Task: estimate the r²SCAN result for YTlS₂ (yttrium thallium sulfide) in P6₃/mmc.
Answer: computed smallest direct gap 2.786 eV

Measurements on In0.5Ga1.5O3 (alloy, monoclinic beta-Ga2O3 type (dominant), C2/m) find a band gap of 4.55 eV (film).
Q: What does LDA give for ordered In₀.₅Ga₁.₅O₃ in R3?
A: The computed smallest direct gap is 2.526 eV.

Q: What does HSE06@PBE give for BaAl₂ZrO₆ (barium aluminum zirconium oxide) in R32 (at a pressure of 4 GPa)?
A: The computed smallest direct gap is 5.033 eV.

Task: estimate the GLLB-SC result for ordered Ge₀.₂₅Si₀.₇₅ in Pm.
Answer: computed smallest direct gap 1.048 eV

Task: estimate the HSE06@PBE result for HfSiO₄ in P2 (shear strain of +4.5% between the [001] and [010] directions).
Answer: computed smallest direct gap 6.470 eV

Q: What does GW (G₀W₀@LDA) give for cubic PbTiO₃ in Pm3̄m?
A: The computed smallest direct gap is 2.815 eV.

Q: What does HSE06@PBE give for MgSO₄ in Cmcm ((001) biaxial strain, ε = -1%)?
A: The computed smallest direct gap is 8.059 eV.

Q: What does HSEsol give for ottemannite Sn₂S₃ ((010) biaxial strain, ε = +1%)?
A: The computed smallest direct gap is 1.236 eV.

Task: estimate the HSEsol result for Lu₄Ti₃O₁₂ (lutetium titanium oxide) in R3̄ (at a pressure of 8 GPa).
Answer: computed smallest direct gap 4.196 eV

Q: What does HSE06@PBE give for LaBiGa₂O₆ (lanthanum bismuth gallium oxide) in R3?
A: The computed smallest direct gap is 4.595 eV.

Q: What does LDA give for SnMgO₂ (tin magnesium oxide) in P4mm?
A: The computed smallest direct gap is 2.007 eV.

In experiments on ScNbO4 (P2/c), the optical gap is 4.8 eV (from a fit with excitons, not a Tauc plot, at room temperature, by diffuse reflectance, on a powder).
Task: estimate the GW (G₀W₀@PBE) result for ScNbO4 in P21.
Answer: computed smallest direct gap 4.044 eV

Experimentally, unstrained SiC (3C, F-43m) has a smallest direct gap of 6.0 eV (298 K).
Task: estimate the GLLB-SC result for beta-SiC (+1% strain applied along the [001] axis).
Answer: computed smallest direct gap 5.569 eV

Task: estimate the PBE result for a freestanding sheet of ordered HfSe₁.₅S₀.₅.
Answer: computed smallest direct gap 0.731 eV

Q: What does LDA give for YSc₆InN₈ (yttrium scandium indium nitride) in C2/m (at a pressure of 12 GPa)?
A: The computed smallest direct gap is 0.249 eV.

Task: estimate the HSE06@PBE result for K₂S₃ (potassium sulfide) in Cmc2₁.
Answer: computed smallest direct gap 2.363 eV

Measurements on unstrained CdTe (F-43m) find a band gap of 1.5 eV (bulk).
Q: What does HSE06@PBE give for CdTe (cadmium telluride) ((001) biaxial strain, ε = +1.5%)?
A: The computed smallest direct gap is 1.245 eV.

Q: What does HSE06 give for ScIn₂GaN₄ (scandium indium gallium nitride) in Cm ((001) biaxial strain, ε = -1.5%)?
A: The computed smallest direct gap is 2.110 eV.

Task: estimate the r²SCAN result for ordered Al₀.₇₅In₀.₂₅N in R3̄m (at a pressure of 20 GPa).
Answer: computed smallest direct gap 4.381 eV

Task: estimate the PBE0@PBE result for BaSrZr₂O₆ (barium strontium zirconium oxide) in Amm2 (+0.75% strain applied along the [010] axis).
Answer: computed smallest direct gap 6.171 eV

Task: estimate the LDA result for Cs₂Zn₃N₂Se in P6/mmm (lattice fixed to that of Cs₂Zn₃N₂S).
Answer: computed smallest direct gap 0.657 eV

Task: estimate the RPBE result for CaFCl in P6₃/mmc ((112̄0) biaxial strain, ε = +2%).
Answer: computed smallest direct gap 5.744 eV

Measurements on CdAl2Se4 (I-4) find a band gap of 3.08 eV (13 K, optical energy gap).
Q: What does PBEsol give for spinel CdAl₂Se₄?
A: The computed smallest direct gap is 1.211 eV.

Experimentally, GeO2 (rutile, P42/mnm) at ambient pressure has a band gap of 4.68 eV (10 K, optical absorption).
Q: What does PW91 give for GeO2 in P3121 (at 6 GPa)?
A: The computed smallest direct gap is 3.290 eV.